niobium carbide (Nb$_{5}$C$_{6}$) (space group P6$_{3}$/mcm) was studied in MACE-MPA-0 (machine-learned potential), where its bulk modulus equals 259 GPa.

Within DFT (LDA), Sr2RuSnO6 (space group P4/mbm, #127) (remark: doubtful: it includes the strain energy of another functional's geometry) is found to have an energy relative to the I4/m order of -42.27 meV/atom.

Within SCAN, Hf1 O4 Si1 (space group Cmmm) is found to have a mean electron effective mass of 0.56 m_e.

InGaN2 (space group P3m1) (on the lattice of InAlN2) was studied in GW (G₀W₀@PBE), where its calculated smallest direct gap equals 0.742 eV. Experimentally, In0.5Ga0.5N (alloy, wurtzite, P63mc) has a band gap of 1.75 eV (film, 295 K, optical absorption).

Within DFT-PBEsol, vanadium niobium oxide (VNbO$_{4}$) (space group Cmmm) is found to have a density of states within about 0.2 eV of the Fermi level of 0.570 states/eV per atom, a spin polarisation near the Fermi level of 82.65 % and a largest spin moment on one atom of 1.192 μB.

Within DFT-PBE, zirconium tantalum silicide (ZrTaSi$_{2}$) (space group Pmmn) is found to have a density of states within about 0.2 eV of the Fermi level of 0.422 states/eV per atom.

Ge1 Mn1 Ni1 Sn1 (space group F$\bar{4}$3m) was studied in DFT-PBE, where its density of states within about 0.2 eV of the Fermi level equals 0.888 states/eV per atom, its mean Fermi velocity equals 3.515 10⁵ m/s, its spin polarisation near the Fermi level equals -23.12 % and its largest spin moment on one atom equals 3.603 μB.

Within PBE+D3(BJ), hafnium titanium selenide (HfTiSe$_{4}$) (space group C2/m) is found to have a shortest distance from Hf to its first shell of neighbours of 2.641 Å and a longest distance from Hf to its first shell of neighbours of 2.642 Å.